First-principles data

Q: What does DFT-PBEsol give for B4 OZn (-1.5% biaxial strain in the (10-10) plane) (remark: without LO-TO splitting)?
A: The top zone-centre optical mode is 535 cm⁻¹.
In the lab, OZn (P63mc) shows a highest zone-centre phonon of 552 cm⁻¹ (the silent B1 mode, at 10 K, by inelastic neutron scattering, on a single crystal).

Task: estimate the DFT (r2SCAN) result for hexagonal PdZn5 (P-62m).
Answer: volume 13.9 A^3/atom

Q: What does mBEEF give for monoclinic GeSi3Ti2W2 (Pm) (remark: doubtful: it includes the strain energy of another functional's geometry)?
A: The enthalpy of formation is -0.17 eV/atom.

Task: estimate the hybrid DFT (HSE06) result for cubic CaO3Si perovskite (Pm-3m).
Answer: volume 9.1 A^3/atom
As measured, CaO3Si (P-1) has a volume of 13.26 Å³/atom (diffraction).

Q: What does N12 give for HfV4Se10 (P-3m1)?
A: The density of states N(E) averaged over approximately E_F ± 0.4 eV is 0.745 states/eV per atom, the DOS spin polarization near E_F is 38.70 % and the highest spin magnetic moment among all atomic sites is 0.955 Bohr magnetons.

Task: estimate the hybrid DFT (HSE06) result for cubic OSc6Zn2 (Fm-3m).
Answer: volume 18.9 A^3/atom

Task: estimate the PBE0 result for monoclinic O6Sr2TiZr (C2/m) (-0.8% biaxial strain in the (001) plane).
Answer: computed bandgap 4.95 eV

Task: estimate the DFT (r2SCAN) result for hexagonal CrPb2 (P6_222) (remark: not the ground state).
Answer: density 9.949 g/cm³, mean nearest-neighbor separation 3.216 Å, a 5.638 Å, cell length c 8.485 Å and ⟨d⟩ from the Pb site to its 10 NNs 3.260 Å

Task: estimate the optPBE-vdW result for LiHSe (Ama2).
Answer: computed min. direct gap 2.635 eV

Task: estimate the DFT-PBEsol result for CsAuC2 (P42/mmc).
Answer: direction-averaged optical dielectric constant 3.958, directionally averaged long-wavelength refractive index 1.989 and double refraction (n_e − n_o) -0.442

Q: What does hybrid DFT (HSE06) give for rhombohedral AlCOSc (R-3m)?
A: The a is 3.265 Å, the cell length c is 30.03 Å, the density is 3.592 g/cm³ and the mean nearest-neighbor separation is 1.988 Å.
In experiments on it, a = 3.26, c = 30.116 Å (293 K, X-ray diffraction).

Q: What does HSE12 give for C49 HfSi2 (remark: without LO-TO splitting)?
A: The top zone-centre optical mode is 457 cm⁻¹.

Task: estimate the hybrid DFT (HSE06) result for cubic Ba2KO6Re (Fm-3m).
Answer: enthalpy of formation -2.15 eV/atom

Q: What does hybrid DFT (HSE06) give for wurtzite AlAs?
A: The volume is 22.9 A^3/atom.
As measured, AlAs (F-43m) has a volume of 22.67 Å³/atom (diffraction).

Q: What does DFT-PBEsol give for cubic BiHfRh (F-43m) (remark: without LO-TO splitting)?
A: The top zone-centre optical mode is 188 cm⁻¹.

Q: What does PET-OMat-S (machine-learned potential) give for orthorhombic B4PtTa3 (Pmmm)?
A: The G_Hill is 121.5 GPa, the VRH-averaged elastic modulus E is 316.4 GPa, the Poisson's ratio (Hill) is 0.302, the longitudinal wave speed c_L in a polycrystal is 5.421 km/s, the transverse wave speed c_T in a polycrystalline solid is 2.888 km/s and the θ_D from the mean sound velocity is 430.2 K.

Task: estimate the PET-MAD-S 1.6 (machine-learned potential) result for tetragonal As2GaIn2Sb (I-4m2) (remark: without LO-TO splitting).
Answer: top zone-centre optical mode 236 cm⁻¹

Task: estimate the hybrid DFT (HSE06) result for trigonal Cd5HgS3Se3 (P3m1).
Answer: enthalpy of formation -0.68 eV/atom

Q: What does DFT (r2SCAN) give for RbLiZnSe2 (I-4m2)?
A: The volume is 24.4 A^3/atom.

Q: What does GAM give for TiMnCoGe (F-43m)?
A: The volume is 12.0 A^3/atom.

Q: What does PET-OMat-S (machine-learned potential) give for hexagonal La2P2PdPt (P-6m2) (-2% biaxial strain in the (0001) plane) (remark: without LO-TO splitting)?
A: The top zone-centre optical mode is 289 cm⁻¹.

Task: estimate the HSE03 result for tetragonal B2Co2Ta (I4/mmm) (-1.5% biaxial strain in the (110) plane).
Answer: volume 9.2 A^3/atom

Q: What does AM05 give for tetragonal CdSb4Si2Zn (I-4)?
A: The computed bandgap is 0.31 eV.

Q: What does hybrid DFT (HSE06) give for trigonal SeZn (P3m1)?
A: The computed bandgap is 2.45 eV.
In the lab, SeZn (F-43m) shows a band gap of 2.58 eV (298 K).